Simulation summary

| Formula | Space group | System | measured | Theory | n at 589 nm including e–h interaction |
|---|---|---|---|---|---|
| zincblende BP | F-43m, cubic | -1% strain applied along the [110] axis | unstrained BP (F-43m): refractive index 2.98 (single crystal, Brewster angle at 778 nm) | HSE06+BSE | 3.222 |
| La3GaO6 | Cmc21 | at 12 GPa | - | HSE06+BSE | 2.076 |
| LuAlO3 | P21/m, monoclinic | - | LuAlO3 (Pnma): refractive index 1.94 (single crystal, at 365 nm, Ce-activated) | HSE06+BSE | 1.887 |
| zincblende BeTe | - | - | refractive index 2.65 (at 589 nm) | HSE06+BSE | 2.998 |
| GaB3N4 | P-43m, cubic | - | - | HSE06+BSE | 2.248 |
| MgCdZn2S4 | I-42m | - | - | HSE06+BSE | 2.478 |
| zinc-blende AlP | F-43m | -1% uniaxial strain along [110] | unstrained AlP (zincblende, F-43m): refractive index 3 (298 K) | HSE06+BSE | 3.097 |
| MgIn2SnO6 | R3, rhombohedral | - | - | HSE06+BSE | 2.098 |